r²SCAN+rVV10 predicts that Cs3AgZnGaSb3 (P-6) has a theoretical min. direct gap of 0.72 eV.
HSE06 predicts that Ga2SiO5 (P-1) has a theoretical min. direct gap of 5.68 eV and a bandgap calculated with spin–orbit coupling (SOC) of 5.62 eV.
HSE06 predicts that Ga3AlSb4 (I-42m) has a theoretical min. direct gap of 1.15 eV.
HSE06 predicts that VBO4 (P-43n) has a theoretical min. direct gap of 4.45 eV.
r²SCAN+rVV10 predicts that MgAlAsSe (R3m) has a theoretical min. direct gap of 2.47 eV.
r2SCAN gives Li4Al3Ti3Nb5O25 (Cm) (no spin) a theoretical min. direct gap of 2.74 eV.
HSE06 predicts that Ba2Se3 (I4_1md) has a theoretical min. direct gap of 1.55 eV.
HSE06 predicts that Gd6BeI12 (R-3) has a theoretical min. direct gap of 1.04 eV.
Experiment gives RuSb2 (Pnnm) a smallest direct gap of 0.79 eV (orthorhombic marcasite-type, single crystal, along c, infrared reflectivity). r²SCAN+rVV10 gives marcasite-type RuSb2 a theoretical min. direct gap of 0.60 eV.
r²SCANh predicts that CdZnSi2P4 (I-4) has a theoretical min. direct gap of 2.18 eV, a bandgap calculated with spin–orbit coupling (SOC) of 2.17 eV, a theoretical density of 3.71 g cm⁻³ and an energy relative to competing phases of 13 meV per atom.
HSE06 predicts that MgIn2Se2I2 (R-3m) has a theoretical min. direct gap of 1.75 eV.
HSE06 predicts that CuAlSi2As4 (I-4) has a theoretical min. direct gap of 1.42 eV.
r²SCAN+rVV10 gives CsRbMgCd2Te4 (P212121) a theoretical min. direct gap of 2.35 eV.
r2SCAN predicts that sulvanite-type Cu3VTe4 has a theoretical min. direct gap of 1.01 eV.
HSE06 predicts that Ge3Si (Pmc2_1) has a theoretical min. direct gap of 0.67 eV, a bandgap calculated with spin–orbit coupling (SOC) of 0.55 eV, a theoretical density of 4.61 g cm⁻³ and an energy relative to competing phases of 25 meV per atom.
HSE06 gives TlCuPSe3 (P2_1/c) a theoretical min. direct gap of 2.12 eV and a bandgap calculated with spin–orbit coupling (SOC) of 1.97 eV.
Experiment gives AgCl (Fm-3m) a smallest direct gap of 5.15 eV. HSE06 gives AgCl (P63/mmc) a theoretical min. direct gap of 2.39 eV.
HSE06 predicts that HgZnO2 (R-3m) has a theoretical min. direct gap of 2.48 eV, a theoretical density of 9.06 g cm⁻³ and an energy relative to competing phases of 90 meV per atom.
HSE06 gives B6TeO12 (Pnnm) a theoretical min. direct gap of 6.06 eV, a bandgap calculated with spin–orbit coupling (SOC) of 5.95 eV, a theoretical density of 3.32 g cm⁻³ and an energy relative to competing phases of 94 meV per atom.
HSE06 gives HfGeS3 (Pnma) a theoretical min. direct gap of 1.79 eV.
HSEsol gives KAuS (Ccc2) a theoretical min. direct gap of 3.10 eV, a theoretical density of 5.30 g cm⁻³ and an energy relative to competing phases of 41 meV per atom.
HSE06 predicts that RuTeSe (P2_13) has a theoretical min. direct gap of 1.50 eV, a theoretical density of 8.70 g cm⁻³ and an energy relative to competing phases of 13 meV per atom.
r²SCAN+U gives NiCo2(AsO4)2 (P2_1/c) a theoretical min. direct gap of 2.79 eV and a bandgap calculated with spin–orbit coupling (SOC) of 2.79 eV.
HSE06 predicts that BeTiGe3O9 (C2/m) has a theoretical min. direct gap of 3.77 eV, a bandgap calculated with spin–orbit coupling (SOC) of 3.76 eV, a theoretical density of 5.28 g cm⁻³ and an energy relative to competing phases of 34 meV per atom.
HSE06 gives CdGe2I6 (R-3) a theoretical min. direct gap of 3.15 eV.
HSE06 predicts that TiWO5 (P-1) has a theoretical min. direct gap of 3.88 eV, a bandgap calculated with spin–orbit coupling (SOC) of 3.76 eV, a theoretical density of 6.60 g cm⁻³ and an energy relative to competing phases of 55 meV per atom.
HSE06 predicts that B4As3P (P-43m) has a theoretical min. direct gap of 1.96 eV, a bandgap calculated with spin–orbit coupling (SOC) of 1.76 eV, a theoretical density of 4.75 g cm⁻³ and an energy relative to competing phases of 28 meV per atom.
r²SCANh gives ZnGa2SnN4 (Pc) a theoretical min. direct gap of 2.04 eV, a bandgap calculated with spin–orbit coupling (SOC) of 2.04 eV, a theoretical density of 6.42 g cm⁻³ and an energy relative to competing phases of 4 meV per atom.
HSE06 gives chalcopyrite GaAlAs2 a theoretical min. direct gap of 2.07 eV.
Experimentally, SiC (cubic, F-43m) has a smallest direct gap of 6.0 eV (300 K). HSE06 gives SiC (P6cc) a theoretical min. direct gap of 3.76 eV.
In experiments on Al2SiO5 (Pnma), the band gap is 9.1 eV (single crystal, XPS valence edge plus core-level electron energy loss onset). In experiments on Al2SiO5 (andalusite, Pnnm), the density is 3.1 g/cm³. HSE06 gives Al2SiO5 (C2/c) a theoretical min. direct gap of 8.00 eV, a theoretical density of 4.01 g cm⁻³ and an energy relative to competing phases of 92 meV per atom.
r²SCAN+U predicts that Ga2V4O13 (C2/m) has a theoretical min. direct gap of 1.23 eV.